LDA run on Mg3Pd2In (P4/mmm) (remark: doubtful: it includes the strain energy of another functional's geometry) finished: formation energy = -0.55 eV per atom
HSE12 run on Pb2CdS3 (Cmcm), (001) surface plane, d_slab = 11.7 Å finished: ionization energy = 5.00 eV
PBEsol run on MnFe3Co (Cmmm), (100) surface plane, d_slab = 7.9 Å (remark: doubtful) finished: mean distance to the nearest neighbour = 2.360 Å, distance between the film's outermost nuclei = 6.060 Å, shortest distance between two atoms = 2.225 Å
PBEsol+U run on HfVSn2O8 (Immm) finished: magnetic moment = 0.08 μB per atom
r2SCAN run on C16 Al2Cu, iridium dopant on a copper site (Ir_Cu), x_Ir = 12.5% finished: density of states within about 0.4 eV of the Fermi level = 0.329 states/eV per atom
revTPSS run on Ta8PdPt (P-1) finished: density of states within about 0.4 eV of the Fermi level = 0.823 states/eV per atom
r2SCAN run on Ca4La2As3O2 (I4/mmm), (101) surface plane, d_slab = 4.4 Å finished: work function = 2.35 eV
optB86b-vdW run on YS2 (P2_1/c), (001) surface plane, d_slab = 3.9 Å finished: ionization energy = 6.38 eV
r2SCAN+rVV10 run on Ta2WMn (Pmma), (100) surface plane, d_slab = 8.9 Å finished: calculated band gap = 0.00 eV
TM run on cubic BaZrO3 (Pm-3m), Na substituting for Zr, 1 in 8 (remark: doubtful: the moment doesn't fit the electron count, so bands are partly filled on this k-mesh) finished: net spin moment of the cell = 2.728 μB, largest spin moment on one atom = 0.311 μB
HSEsol run on thortveitite-type In2Ge2O7, rhodium dopant on a germanium site (Rh_Ge), 1 in every 8 substituted finished: calculated widest gap near the Fermi level = 2.283 eV, calculated gap between filled and empty levels = 2.283 eV, net spin moment of the cell = 1 μB, largest spin moment on one atom = 0.540 μB; vs expt.: undoped In2Ge2O7 (C2/m): band gap = 4.43 eV
HSEsol run on Fe2Ga3 (P-3m1) finished: calculated band gap = 0.00 eV
r2SCAN+SOC run on Sc3Ir2Zn (P4/mmm), (110) surface plane, d_slab = 4.5 Å finished: calculated band gap = 0.00 eV
r2SCAN run on HfTaS3Se (Pm), sheet, 3 layers (remark: doubtful) finished: work function = 5.21 eV
SG4 run on LaPdIn4Ga2 (P4/mmm), Cd substituting for In, 1 in 16 finished: substitution energy = 0.04 eV
PBEsol run on TiCuNiAl (F-43m) finished: volume = 12.8 Å³ per atom
HSE06 run on YBiSe (P4/nmm), (100) surface, 8.4 Å film finished: ionization energy = 4.85 eV
r2SCAN+rVV10 run on TiSe2 (P6_3/mmc), freestanding sheet, 3-layer stack finished: density of states within about 0.2 eV of the Fermi level = 0.339 states/eV per atom
r2SCAN+D3(BJ)-ATM run on β-ZrSi (Cmcm) finished: volume = 17.4 Å³ per atom; vs expt.: volume = 17.49 Å³/atom (diffraction)
rVV10 run on ZrPt2S6 (C2/m) finished: shear modulus (Hill average) = 23.74 GPa, Young's modulus (Hill average) = 59.97 GPa, Poisson's ratio (Hill average) = 0.263
HSE06 run on Ta6FeIr (Pm-3) finished: volume = 16.5 Å³ per atom
r2SCAN+rVV10 run on MnGe2Cl6 (C2/m) finished: largest spin moment on one atom = 4.509 μB
LDA run on Ba3SrPt3 (R-3), (11-20) surface plane, d_slab = 9.3 Å finished: work function = 2.65 eV
r2SCAN+SOC run on TaW (Fd-3m), (110) surface plane, d_slab = 9.1 Å finished: surface energy = 3.01 J/m²